r²SCAN run on EuSbO₂I (Cmcm) finished: average volume per atom = 21.9 Å^3/atom
r²SCAN run on Cs3PO4 (P21/m) finished: average volume per atom = 21.9 Å^3/atom
r²SCAN run on CeNi₂Al (P6₃/mmc) finished: average volume per atom = 16.7 Å^3/atom
GGA-PBE run on CsHoCdTe₃ (Cmcm) finished: average volume per atom = 39.0 Å^3/atom [expt.: volume 36.72 Å³/atom (293 K, diffraction)]